Computed values

compound & symmetry & case & method & remark & calculated band gap [eV] & observed \\
\hline
tetragonal Li$_3$CuO$_3$ & #136 & (001) plane strained biaxially by +3%, remaining dimensions unchanged & B3LYP & - & 2.94 & Li3CuO3 (phase not stated): band gap 0.88 eV (298 K, n-type) \\
hexagonal ReSSe & #186 & under 2 GPa pressure & rev-vdW-DF2 & - & 0.00 & ReSSe (alloy, P-1) at ambient pressure: optical gap 1.39 eV (exciton peak in optical absorption) \\
orthorhombic Ba$_3$PbSn$_4$O$_{12}$ & #25 & - & HSE06@PBE & - & 2.56 & - \\
rhombohedral In$_2$B$_2$AlP$_5$ & #160 & - & PBEsol & doubtful: the gap is so narrow that the bands may be crossed or inverted & 0.11 & - \\
AlB2-type hafnium diboride & #191 & +1.6% strain applied along the [0001] axis & optB88-vdW & - & 0.00 & unstrained HfB2 (P6/mmm): band gap 0 eV (a metal, no gap) \\
orthorhombic ScPb$_2$NbO$_6$ & #38 & - & r2SCAN & - & 3.15 & ScPb2NbO6 (alloy, Pm-3m): band gap 3.2 eV (optical absorption edge) \\
hexagonal WAl$_3$N$_4$ & #187 & fixed WMo$_3$N$_4$ cell & PBEsol & - & 0.00 & - \\
NbAlCr2Se6 & R3, no. 146 & (0001) biaxial strain, ε = +0.75% & revPBE & - & 0.00 & - \\
TaAs2 & C2/m & +1.6% biaxial strain in the (010) plane, other dimensions held & HSEsol & - & 0.00 & - \\
Mn3CuF8 & P2/m & - & PBEsol & - & 0.00 & - \\
ZrO2 & Pca21 & -2.4% uniaxial strain along [100] & HSE06@PBE & - & 5.80 & unstrained ZrO2 (phase not stated): band gap 5.7 eV (approximate) \\
Sr2GeMnO6 & P-3m1 & at 6 GPa & PBEsol & not the ground state & 1.22 & - \\